Calculated properties

gallium nitride, (10-10) slab, 11.2-Å-thick slab; HSE06@PBE; electron affinity: 3.9 eV; vs experiment: electron affinity 4.06 eV ((10-10) face, scanning tunnelling spectroscopy in vacuum)